Computed values

At the HSE06 level, tetragonal TiTaSb [I4/mmm] (remark: without LO-TO splitting) shows a highest-frequency Γ mode without LO–TO splitting of 253 1/cm.
According to MACE-MPA-0 (machine-learned potential), cubic TiCrNiAl [F-43m] (-2.4% uniaxial strain along [001]) (remark: without LO-TO splitting) has a highest-frequency Γ mode without LO–TO splitting of 318 1/cm.
According to PBEsol, monoclinic Ta2O5 (tantala) [C2/m] (at 6 GPa) (remark: without LO-TO splitting) has a highest-frequency Γ mode without LO–TO splitting of 998 1/cm.
At the HSE06 level, tetragonal Ga4NAs2Sb [I-42m] (at 0.5 GPa) (remark: without LO-TO splitting) shows a highest-frequency Γ mode without LO–TO splitting of 541 1/cm.
At the PBEsol level, In4Ga3P3As4 [R3m] (remark: without LO-TO splitting) shows a highest-frequency Γ mode without LO–TO splitting of 353 1/cm.
At the SevenNet-0 (machine-learned potential) level, KScTi2O6 [Imm2] (remark: without LO-TO splitting) shows a highest-frequency Γ mode without LO–TO splitting of 758 1/cm.
At the r²SCAN level, Mg2LaS3 [P-3m1] (remark: without LO-TO splitting) shows a highest-frequency Γ mode without LO–TO splitting of 365 1/cm.
According to HSE06, Ru2Si [Fm-3m] (remark: without LO-TO splitting) has a highest-frequency Γ mode without LO–TO splitting of 403 1/cm.
At the HSE06 level, RbCrS2 [R3m] (-1% biaxial strain in the (10-10) plane) (remark: without LO-TO splitting) shows a highest-frequency Γ mode without LO–TO splitting of 350 1/cm.
According to EAM (force field), L12 Ni3Co [Pm-3m] (remark: without LO-TO splitting) has a highest-frequency Γ mode without LO–TO splitting of 319 1/cm.
According to PET-OMat-S+D3(BJ) (machine-learned potential), orthorhombic ordered In0.75Al0.25P0.5Sb0.5 [Pmm2] (remark: without LO-TO splitting) has a highest-frequency Γ mode without LO–TO splitting of 361 1/cm.
According to Hartree-Fock, rhombohedral NaSbSe2 [R-3m] (remark: without LO-TO splitting) has a highest-frequency Γ mode without LO–TO splitting of 205 1/cm.
According to r²SCAN, monoclinic Ag2HgGeS2Te2 [C2] (-4.5% uniaxial strain along [010], other dimensions held) (remark: without LO-TO splitting) has a highest-frequency Γ mode without LO–TO splitting of 375 1/cm.
At the PET-OMat-S (machine-learned potential) level, Y2Sc3In2N7 [R3m] (-4.5% biaxial strain in the (0001) plane, other dimensions held) (remark: without LO-TO splitting) shows a highest-frequency Γ mode without LO–TO splitting of 660 1/cm.
According to PBEsol, tetragonal RuIn3 [P4_2/mnm] (+0.8% uniaxial strain along [110]) (remark: without LO-TO splitting) has a highest-frequency Γ mode without LO–TO splitting of 248 1/cm.
According to CHGNet 0.3.0 (machine-learned potential), trigonal NiCu2 [P-3m1] (+2.25% uniaxial strain along [11-20]) (remark: without LO-TO splitting) has a highest-frequency Γ mode without LO–TO splitting of 204 1/cm.
According to HSE03, Ni2AgZn [P4/mmm] (remark: without LO-TO splitting) has a highest-frequency Γ mode without LO–TO splitting of 235 1/cm.
According to PBEsol, hexagonal Zr3Ti3Ge2P [P-62m] (remark: without LO-TO splitting) has a highest-frequency Γ mode without LO–TO splitting of 422 1/cm.
According to PET-OMAD-S (machine-learned potential), hexagonal ScTiN [P-6m2] (remark: without LO-TO splitting) has a highest-frequency Γ mode without LO–TO splitting of 644 1/cm.
At the LDA level, trigonal MgTlO6I [P312] (remark: without LO-TO splitting) shows a highest-frequency Γ mode without LO–TO splitting of 698 1/cm.
According to PBEsol, tetragonal CuMnAs [P4/nmm] (-2% biaxial strain in the (001) plane) (remark: not the ground state; without LO-TO splitting) has a highest-frequency Γ mode without LO–TO splitting of 260 1/cm.
According to MACE-MPA-0 (machine-learned potential), orthorhombic Si2Ge3C [Imm2] (+1% biaxial strain in the (001) plane) (remark: without LO-TO splitting) has a highest-frequency Γ mode without LO–TO splitting of 478 1/cm.
At the GFN1-xTB (tight binding) level, monoclinic ordered Si0.5Ge0.25Sn0.25 [Cm] (-0.5% uniaxial strain along [010]) (remark: without LO-TO splitting) shows a highest-frequency Γ mode without LO–TO splitting of 470 1/cm.
According to PBEsol, orthorhombic B4PAsSb2 [Pmm2] (remark: without LO-TO splitting) has a highest-frequency Γ mode without LO–TO splitting of 699 1/cm.
According to PBEsol, tetragonal Fr2NbSeCl5 [I4mm] (-1.5% uniaxial strain along [001]) (remark: without LO-TO splitting) has a highest-frequency Γ mode without LO–TO splitting of 336 1/cm.
At the r²SCAN level, tetragonal Ti2Rh [I4/mmm] (remark: without LO-TO splitting) shows a highest-frequency Γ mode without LO–TO splitting of 353 1/cm.
According to SevenNet-l3i5 (machine-learned potential), AgNi2AlO4 [I-42m] (+2.4% biaxial strain in the (110) plane) (remark: doubtful: the cells may differ in a second way, such as a distortion that only some of them made, so their differences needn't come from the stated change; without LO-TO splitting) has a highest-frequency Γ mode without LO–TO splitting of 657 1/cm.
At the PET-MAD-S 1.6+D3(BJ) (machine-learned potential) level, chalcopyrite magnesium silicon nitride (remark: without LO-TO splitting) shows a highest-frequency Γ mode without LO–TO splitting of 890 1/cm. Experiment gives MgSiN2 (wurtzite-derived orthorhombic, Pna21) a highest zone-centre phonon of 1026 cm⁻¹ (powder, Raman).
According to r²SCAN, orthorhombic Cs2HgFBr3 [Immm] (remark: without LO-TO splitting) has a highest-frequency Γ mode without LO–TO splitting of 230 1/cm.
At the rVV10 level, AgGaSSe [R3m] (remark: without LO-TO splitting) shows a highest-frequency Γ mode without LO–TO splitting of 303 1/cm.
According to HSE12s, BaMgAg2V2O8 [P-3] (+0.75% uniaxial strain along [1-100]) (remark: without LO-TO splitting) has a highest-frequency Γ mode without LO–TO splitting of 938 1/cm.
At the PBEsol level, CaTlAlS4 [Cmcm] (remark: without LO-TO splitting) shows a highest-frequency Γ mode without LO–TO splitting of 467 1/cm.